crystal	symmetry	functional	result	measured
hcp ruthenium metal	-	HSE06	V/N 13 Å^3/atom	volume 13.55 Å³/atom (diffraction)
pyrite-type osmium diselenide	-	AM05	a-axis lattice constant 5.928 Å	a = 5.93 Å (C2 (pyrite type))
hcp cobalt	P63/mmc	rev-vdW-DF2	a-axis lattice constant 2.476 Å; cell parameter along the c axis 4.000 Å	a = 2.507, c = 4.07 Å (hcp, 298 K, average of several determinations)
Bi12GeO20	I23	rVV10	V/N 17 Å^3/atom	volume 15.82 Å³/atom (diffraction)
Re2C	P63/mmc	revTPSS	isotropic modulus of rigidity 287 GPa; effective isotropic Young modulus Y 705 GPa; isotropic Poisson's ratio 0.228; second-order elastic constant C11 776 GPa; second-order elastic constant C12 242 GPa; second-order elastic constant C13 218 GPa	-
matlockite-type SrClF	P4/nmm	r²SCAN+D4	bulk modulus K 56 GPa	bulk modulus 53.7 GPa
triclinic copper(II) tungstate	-	BLYP	second-order elastic constant C33 140 GPa; second-order elastic constant C44 57.8 GPa; second-order elastic constant C66 55.1 GPa	-
kagome Fe3Sn2	-	rev-vdW-DF2	magnetization M 1.2 μB per atom	net moment 1.26 μB/atom (roughly, at 5 K, by magnetometry, on a single crystal)